| crystal | space group | case | method | remark | result | measured |
|---|---|---|---|---|---|---|
| cubic ordered Hf0.25Ti0.75N | Pm-3m | - | PET-OMAD-S (machine-learned potential) | - | bulk modulus 247 GPa | - |
| AlB2-type HfB2 | P6/mmm | - | GGA-PBEsol | without LO-TO splitting | top zone-centre optical mode 822 cm⁻¹ | - |
| trigonal WMoCSi | P3m1 | - | PET-MAD-S 1.6 (machine-learned potential) | - | stiffness matrix element C44 184.4 GPa; Poisson's ratio (Voigt–Reuss–Hill average) 0.274; longitudinal wave speed cL in a polycrystal 6.463 km/s; shear sound speed (polycrystalline) 3.605 km/s; θD from elastic constants 515.0 K | - |
| Ta3Ru2Al | P4/mmm | - | AM05 | - | formation energy from the elements -0.23 eV/atom | - |
| tetragonal B3N2P | I-4m2 | - | MACE-MPA-0+D3(BJ) (machine-learned potential) | doubtful: it relaxed to a cell whose proportions differ from the given one's by over 8%; without LO-TO splitting | top zone-centre optical mode 767 cm⁻¹ | - |
| tetragonal lithium aluminum ditelluride | I-42d | - | PET-OMAD-S (machine-learned potential) | - | formation energy from the elements -0.66 eV/atom | - |
| rhombohedral ordered Ga0.5Al0.5N | R-3m | - | BLYP | - | volume per atom 9.6 A^3/atom | - |
| CuAu-type In0.5Ga0.5P | - | +1.5% biaxial strain in the (001) plane | GGA-PBEsol | - | strain along the (001) plane normal -1.517 % | - |
| hexagonal ReB2 | P63/mmc | +1% uniaxial strain along [0001], other dimensions held | GGA-PBEsol | - | mean nearest-neighbour distance 1.960 Å; shortest B–neighbor distance in the first coordination shell 1.819 Å; distance from boron to the furthest atom in its first coordination sphere 1.819 Å | - |
| B1 zirconium(IV) carbide | - | - | WC | - | mean density of states in a window of roughly ±0.4 eV centred on EF 0.159 states/eV per atom | - |
| cubic titanium nickel stannide | F-43m | on the lattice of HfNiSn | WC | - | maximum atom-resolved spin moment 0.000 μB | - |
| cubic perovskite potassium calcium trifluoride | - | - | HSE06@PBE | - | computed lowest direct band-gap energy E_dir 8.641 eV | KCaF3 (Pnma): band gap 10.86 eV |
| AuCu3-type YIn3 | Pm-3m | at 4 GPa | PW91 | - | mean density of states in a window of roughly ±0.2 eV centred on EF 0.440 states/eV per atom | - |
| breithauptite (nickel monoantimonide) | - | - | DFT-LDA | - | mean density of states in a window of roughly ±0.2 eV centred on EF 0.508 states/eV per atom | - |
| GaYN2 | P-4m2 | - | PET-OMAD-S (machine-learned potential) | - | G_VRH 30.08 GPa; Young's modulus (Voigt–Reuss–Hill average) 84.05 GPa; stiffness matrix element C11 240.6 GPa; stiffness matrix element C12 70.75 GPa; stiffness matrix element C13 106.5 GPa; stiffness matrix element C33 177.7 GPa | - |
| antifluorite sodium monoxide | - | - | GGA-PBEsol | - | volume per atom 14.1 A^3/atom | volume 14.25 Å³/atom (diffraction) |